First-principles data

We ran r²SCAN on RbLiH2Br2Cl2 (C2) (C2 order with 67% unlike pairs) and found that its volume is 25.5 Å³/atom.
We ran r²SCAN on GaAgS2 (P3m1, #156) and found that its volume is 18.9 Å³/atom. Experiment gives GaAgS2 (I-42d) a volume of 21.15 Å³/atom (diffraction).